Computed values

At the N12 level, In₃Al₃NP₅ in P3m1 (at p = 1.5 GPa) (remark: without LO-TO splitting) shows a highest optical phonon frequency at Γ of 528 cm-1.
According to PBEsol, BaMnGa₂Ge in P4/mmm (remark: without LO-TO splitting) has a highest optical phonon frequency at Γ of 349 cm-1.
At the PBEsol level, CsNaMoCl₆ in P312 (under biaxial strain of -2.4% in the (0001) plane) (remark: without LO-TO splitting) shows a highest optical phonon frequency at Γ of 328 cm-1.
At the SevenNet-l3i5 (machine-learned potential) level, Pb₃Ge₄S₃Se₄ in R3m (remark: without LO-TO splitting) shows a highest optical phonon frequency at Γ of 254 cm-1.
At the PET-MAD-S 1.6 (machine-learned potential) level, ZnMoN2 in P63mc (+2% biaxial strain in the (10-10) plane) (remark: without LO-TO splitting) shows a highest optical phonon frequency at Γ of 796 cm-1.
At the SevenNet-l3i5 (machine-learned potential) level, Hf₂TiZr₆Ag₃ in Cmmm (remark: without LO-TO splitting) shows a highest optical phonon frequency at Γ of 202 cm-1.
According to PBEsol, CoPdAu₂In in P3m1 (remark: not the ground state; without LO-TO splitting) has a highest optical phonon frequency at Γ of 219 cm-1.
According to PET-OMat-S (machine-learned potential), Ca₆TiS₈ in Fm3̄m (remark: without LO-TO splitting) has a highest optical phonon frequency at Γ of 281 cm-1.
According to HSE06, YAl in Cmcm (remark: doubtful: it relaxed to a cell whose proportions differ from the given one's by over 8%; without LO-TO splitting) has a highest optical phonon frequency at Γ of 323 cm-1.
At the r2SCAN level, RbCa₂TaO₅ in Immm (remark: without LO-TO splitting) shows a highest optical phonon frequency at Γ of 737 cm-1.
At the MACE-MPA-0 (machine-learned potential) level, BaCdS₂O₈ in R3̄ (remark: without LO-TO splitting) shows a highest optical phonon frequency at Γ of 1081 cm-1.
According to PET-OMat-S (machine-learned potential), In₃SbTe₂ (IST) in Immm (at p = 2 GPa) (remark: without LO-TO splitting) has a highest optical phonon frequency at Γ of 120 cm-1.
According to r2SCAN, CaSn₂Te₃ in P3̄m1 (remark: without LO-TO splitting) has a highest optical phonon frequency at Γ of 185 cm-1.
According to r2SCAN, Cs₂Pd₂PtSe₄ in Fmmm ((010) in-plane biaxial strain of +1.5%, no out-of-plane cell relaxation) (remark: without LO-TO splitting) has a highest optical phonon frequency at Γ of 233 cm-1.
At the Stillinger-Weber (force field) level, Cd₃HgSe₄ in I4̄2m (remark: without LO-TO splitting) shows a highest optical phonon frequency at Γ of 252 cm-1.
According to r2SCAN, Ge3SeTe2 in P3m1 (remark: without LO-TO splitting) has a highest optical phonon frequency at Γ of 194 cm-1.
According to HSE06, MgZn₃Se₂Te₂ in P3m1 (at p = 6 GPa) (remark: without LO-TO splitting) has a highest optical phonon frequency at Γ of 349 cm-1.
According to r2SCAN, L12 PtCo₃ (remark: without LO-TO splitting) has a highest optical phonon frequency at Γ of 224 cm-1.
According to PBEsol, HfSiC2 in Pmn21 (remark: without LO-TO splitting) has a highest optical phonon frequency at Γ of 866 cm-1.
Experiment gives IrO2 (P42/mnm) a highest zone-centre phonon of 752 cm⁻¹ (rutile, A1g, highest of Raman-active modes only, Raman scattering). At the optB88-vdW level, rutile-type iridium dioxide (remark: doubtful: the result may have an error that comes from the set-up or the analysis; without LO-TO splitting) shows a highest optical phonon frequency at Γ of 729 cm-1.
When unstrained CN (Pbca) is measured, the highest zone-centre phonon is 2340 cm⁻¹ (20 K, Raman spectroscopy). According to HSE06, CN in Pnnm (uniaxial strain ∥ [010]: -1%) (remark: without LO-TO splitting) has a highest optical phonon frequency at Γ of 1403 cm-1.
At the PBEsol level, HfAuCuIn in F4̄3m (remark: without LO-TO splitting) shows a highest optical phonon frequency at Γ of 142 cm-1.
At the PET-MAD-S 1.6 (machine-learned potential) level, Nb₃N in P6̄m2 (remark: without LO-TO splitting) shows a highest optical phonon frequency at Γ of 568 cm-1.
According to PET-OMat-S (machine-learned potential), Cd₃HgZn₂Te₆ in P3m1 (remark: without LO-TO splitting) has a highest optical phonon frequency at Γ of 176 cm-1.